Simulation summary

According to DFT-r2SCAN, MnP-type NiSi (Pnma, no. 62) has a cell length a of 5.121 Å, a lattice constant b of 3.334 Å and a unit-cell edge length c of 5.573 Å. When NiSi (Pnma) is measured, a = 5.15, b = 3.35, c = 5.6 Å (powder, X-ray diffraction, on the paper's own axes). At the BEEF-vdW level, K₂Mn(SO₄)₂·2H₂O (P-1, no. 2) shows a cell length a of 6.744 Å, a lattice constant b of 7.514 Å, a unit-cell edge length c of 10.870 Å, an α of 73.57 °, a β of 73.56 ° and an interaxial angle gamma of 70.87 °. According to LAK, α-SeO₂ has a cell length a of 8.510 Å and a unit-cell edge length c of 5.129 Å. When SeO2 (P42/mbc) is measured, a = 8.37, c = 5.061 Å (C47 type). According to DFT-r2SCAN, HoB2 (P6/mmm) has a cell length a of 3.281 Å. When HoB2 (P6/mmm) is measured, a = 3.281, c = 3.811 Å (hexagonal).